* Y3ScAg2 (P4/mmm), (101) surface, 13.6 Å film: mBEEF work function Φ 3.4 eV
* TaIr (Pmma, orthorhombic), (001) surface plane, 14.4-Å-thick slab: HSE06 (remark: doubtful: it includes the strain energy of another functional's geometry) surface energy 2.6 J m-2
* K2HN3C3O3 (Cmcm), neutral H interstitial, 24-atom cell: HSE06 calculated maximum bandgap in the neighbourhood of the Fermi energy 3.924 eV, calculated electronic gap between occupied and empty levels 1.896 eV, total magnetic moment per cell 1 Bohr magnetons, maximum local spin moment 0.322 Bohr magnetons; vs expt.: undoped K2HN3C3O3 (Cmcm): optical gap 4.94 eV (UV absorption cut-off edge)
* Sn2Nb2O7 (C2/m, monoclinic), Sn-site Ga, 12.5% Ga doping: HSE06 calculated maximum bandgap in the neighbourhood of the Fermi energy 1.670 eV, calculated electronic gap between occupied and empty levels 1.670 eV, total magnetic moment per cell 1 Bohr magnetons; vs expt.: undoped Sn2Nb2O7 (pyrochlore, cubic, Fd-3m): band gap 2.22 eV (powder, UV-vis diffuse reflectance)
* Rb2CdPb (Cmcm, orthorhombic): HSE06 calculated bandgap 0.3 eV
* Ti2Pt2In, (100) film, about 7 Å thick (on the ordered crystal's own axes), with Pd for the outermost Pt: HSEsol electronic density of states near the Fermi level (within about 0.2 eV) 0.647 states/eV per atom
* Fe6CoNi5Pt2 (Amm2, orthorhombic): PBEsol average volume per atom 12 Å^3/atom
* FeRu3P4 (C2, monoclinic): PET-OMat-S (machine-learned potential) (remark: doubtful: the cell and its end members may not have kept one structure) mixing energy relative to RuP and FeP in the Immm structure 21.40 meV/atom
* CaGeO3 wollastonite, Ge-site Cd (site 2 of 3), 1/6 substitution: MACE-MPA-0 (machine-learned potential) energy of substitution 6.0 eV
* Hf3Ta4C7 (R-3m): r2SCAN lattice parameter a 3.210 angstrom, unit-cell parameter c 54.88 angstrom
* Zr4AlN3 (P63/mmc): N12 electronic density of states near the Fermi level (within about 0.4 eV) 0.279 states/eV per atom
* Ni2Al5, (001) film, about 10 Å thick, with Ti for the outermost Al: HSE06 calculated bandgap 0.0 eV
* Ti6WAl5 (Cmmm, orthorhombic), (010) surface plane, 18.5-Å-thick slab: vdW-DF2 work function Φ 4.5 eV
* Ta3W2Mo (P2/m, monoclinic), (100) surface plane, 11.2-Å-thick slab: r²SCAN+SOC (remark: doubtful: it includes the strain energy of another functional's geometry) surface energy 3.5 J m-2
* In2Al2BAs5 (R3m, rhombohedral), (11-20) surface plane, 4.0-Å-thick slab: TM ionisation energy 5.3 eV
* Al5N4As (Cm, monoclinic), N-site C (site 1 of 2), 1/12 substitution: BLYP electronic density of states near the Fermi level (within about 0.4 eV) 0.043 states/eV per atom
* Ti3Fe5RuSi2Ge (Cm, monoclinic): r2SCAN B_0 245 GPa
* IrNi5Zn4 (P4/mmm), (101) surface, 10.4 Å film: r2SCAN work function Φ 4.3 eV
* MgSnP (R-3m, rhombohedral): r2SCAN lattice parameter a 4.465 angstrom, unit-cell parameter c 27.49 angstrom, mass density 3.652 g/cc, mean nearest-neighbour distance 2.545 angstrom, separation of the closest pair of atoms 2.512 angstrom
* orthorhombic LaTiO3, O-site H (4-fold site), 1/24 substitution: HSE06 (remark: doubtful: this method may have relaxed the cell to another structure than the given one) electronic density of states near the Fermi level (within about 0.4 eV) 0.251 states/eV per atom
* CsHPtF6 (C2, monoclinic), Pt-site Sb, 1/4 substitution: r²SCAN+rVV10 energy of substitution -3.8 eV
* TiPdZn2 (F-43m, cubic): PBEsol (remark: without LO-TO splitting) highest Γ-point phonon frequency 247 cm-1
* Hf3Zr3CN3 (P1, triclinic), Zr-site Ta (next to 2 C and 4 N), 1/9 substitution: PBEsol energy of substitution 1.2 eV
* Sn3Ge5 (Cm), neutral Sn vacancy (site 3 of 3), 32-atom cell, Ge-rich: r2SCAN energy of formation 2.5 eV
* In5As4Sb (Imm2), (100) surface, 8.7 Å film: optB86b-vdW (remark: doubtful: it includes the strain energy of another functional's geometry) surface energy 0.6 J m-2
* Sb2OSSe (C2/m, monoclinic): MACE-MPA-0+D3(BJ) (machine-learned potential) B_0 31 GPa
* Nb2MoGe6 (C222, orthorhombic), (001) surface plane, 6.7-Å-thick slab: PBEsol electronic density of states near the Fermi level (within about 0.2 eV) 0.899 states/eV per atom
* WSnS2Se2 (Cm), sheet, 3 layers: r²SCAN+rVV10 calculated bandgap 0.0 eV
* K2BeGeCl6 (R3, rhombohedral): HSE06 (remark: doubtful: it relaxed to a cell whose proportions differ from the given one's by over 8%) average volume per atom 33 Å^3/atom
* SrCa2MgAu4 (R-3m, rhombohedral), Mg-site Ag, 1/4 substitution: r²SCAN+SOC electronic density of states near the Fermi level (within about 0.4 eV) 0.454 states/eV per atom
* PuRh3 (Pm-3m), (111) surface, 9.1 Å film: rev-vdW-DF2 work function Φ 4.2 eV
* LaAg2Sn (P63/mmc, hexagonal), (10-10) surface plane, 12.4-Å-thick slab: r²SCAN+SOC electronic density of states near the Fermi level (within about 0.2 eV) 0.562 states/eV per atom